{"formula": "Pt3Ta", "sg": "Fmmm", "xc": "vdW-DF2", "calculated E_gap [eV]": 0.00}
{"formula": "ZnCd3Mg2O6", "sg": "C2", "xc": "GGA-PBEsol", "remark": "doubtful", "hole effective mass mh* harmonically averaged over directions [m_0]": 1.305}
{"formula": "GaAl2P3", "sg": "P3m1", "case": "-1.2% biaxial strain in the (0001) plane", "xc": "GFN1-xTB (tight binding)", "mean atomic volume [Å3/atom]": 21.4}
{"formula": "Cs2SnCl5I", "sg": "I4mm", "case": "on the lattice of Cs2GeCl5I", "xc": "GGA-PBEsol", "remark": "without LO-TO splitting", "highest Γ-point phonon frequency [1/cm]": 293}
{"formula": "MgHfPtZn", "sg": "F-43m", "case": "-0.75% biaxial strain in the (001) plane", "xc": "HSE12s", "mean atomic volume [Å3/atom]": 16.9}
{"formula": "IrY2Si2", "sg": "P4/mbm", "xc": "GGA-PBEsol", "mean atomic volume [Å3/atom]": 18.4}
{"formula": "In8NP7", "sg": "P-4m2", "xc": "r²SCAN", "mass per unit volume [g/cm^3]": 4.921, "mean NN distance [Å]": 2.438, "length of lattice vector a [Å]": 8.203, "c-axis length [Å]": 5.764, "average In-site bond length (first coordination sphere) [Å]": 2.480}
{"formula": "AuLiBa2O4", "sg": "P4/mmm", "xc": "CAM-B3LYP", "lowest zone-center optical phonon frequency (negative if imaginary) [1/cm]": -80.48}
{"formula": "ordered PbSe0.25Te0.75", "sg": "P4/mmm", "xc": "r²SCAN", "length of lattice vector a [Å]": 4.564, "c-axis length [Å]": 12.91, "mass per unit volume [g/cm^3]": 7.969, "mean NN distance [Å]": 3.181}
{"formula": "RuTa2Ti2", "sg": "I4/mmm", "xc": "DFT-LDA", "electronic DOS in a window of about ±0.2 eV centered on the Fermi energy [states/eV per atom]": 1.201}
{"formula": "L10 PdMn", "xc": "r²SCAN", "remark": "not the ground state", "mean atomic volume [Å3/atom]": 15.0, "expt.": "volume = 14.84 Å³/atom (diffraction)"}
{"formula": "Ga2AlP2Sb", "sg": "Cm", "case": "under biaxial strain of +2% in the (100) plane, other dimensions fixed", "xc": "PET-OMAD-S (machine-learned potential)", "E_strain [meV per atom]": 9.020, "⟨σ∥⟩ (tension positive) [GPa]": 3.033}